Calculated properties

With DFT-HSE06, we obtain for K2UO2(C2O4)(SO4)·3H2O (space group P-1) a calculated electronic band gap of 3.8 eV. With DFT-r2SCAN, we obtain for intermetallic FeRh₉Zn₂ (space group P4/mmm) a calculated electronic band gap of 0.0 eV. With DFT-r2SCAN, we obtain for intermetallic LaYMgZn (space group P4mm) a calculated electronic band gap of 0.0 eV. With DFT-r2SCAN, we obtain for Al₂O₇SiSr₂ (space group P2₁) a calculated electronic band gap of 5.0 eV. In experiments on Al2O7SiSr2 (tetragonal, P-421m), the optical gap is 5.72 eV (powder, host absorption edge, undoped, diffuse reflectance). Calculations on Br₂Cs₅S₄Sb (space group Amm2) with DFT-HSE06 yield a calculated electronic band gap of 3.6 eV. Calculations on C8H6Br4 (space group P-1) with DFT-HSE06 yield a calculated electronic band gap of 3.9 eV. Calculations on the niobium vanadium oxide Nb₄VO₁₂ (space group P1) with DFT-HSE06 yield a calculated electronic band gap of 3.1 eV. With r2SCAN+rVV10, we obtain for K₂S₆Sc₂Te (space group C2/m) a calculated electronic band gap of 2.4 eV. With DFT-HSE06, we obtain for C₁₁H₁₂F₃NO₂ (space group P2₁) a calculated electronic band gap of 5.2 eV. With r2SCAN+rVV10, we obtain for C15H12ClNO2 (space group C2) a calculated electronic band gap of 3.9 eV. With DFT-HSE06, we obtain for RbCaRu2O8 (space group P-3m1) a calculated electronic band gap of 0.0 eV. With DFT-r2SCAN, we obtain for intermetallic Hf₂ZrAu (space group P4/mmm) a calculated electronic band gap of 0.0 eV. Calculations on CuScS2 (space group P3m1) with DFT-HSE06 yield a calculated electronic band gap of 1.9 eV. Experiment gives it a band gap of 2.05 eV (powder, diffuse reflection spectroscopy). With r2SCAN+U, we obtain for the lithium calcium vanadium fluoride LiCaVF₆ (space group P312) a calculated electronic band gap of 1.9 eV. Calculations on Se₅Sr₆Te (space group C2/m) with DFT-HSE06 yield a calculated electronic band gap of 2.9 eV. With DFT-r2SCAN, we obtain for the strontium europium technetium hydride SrEuTcH₆ (space group F4̄3m) a calculated electronic band gap of 0.1 eV. Calculations on FrLa2AgS4 (space group Cmcm) with DFT-HSE06 yield a calculated electronic band gap of 2.3 eV. With DFT-r2SCAN, we obtain for Ba6MgCu2 (space group Immm) a calculated electronic band gap of 0.0 eV. Calculations on CeSSe₂Tb (space group Cmcm) with r2SCAN+rVV10 (remark: 4f levels left out) yield a calculated electronic band gap of 0.1 eV. Calculations on Na2ZnSiS4 (space group I-4) with DFT-HSE06 yield a calculated electronic band gap of 4.4 eV. Calculations on the lanthanum copper gallium silicide La₂Cu₄GaSi₃ (space group P4̄m2) with DFT-r2SCAN yield a calculated electronic band gap of 0.0 eV. Calculations on KNiVO₄·H₂O (space group Pmn2₁) with DFT-HSE06 yield a calculated electronic band gap of 4.6 eV. Calculations on YbCdSn (space group P-62m) with DFT-HSE06 yield a calculated electronic band gap of 0.0 eV. In experiments on YbCdSn (P-62m), the band gap is 0 eV (a metal, no gap). Calculations on the platinum tin telluride PtSnTe (space group P2₁3) with DFT-HSE06 yield a calculated electronic band gap of 0.2 eV.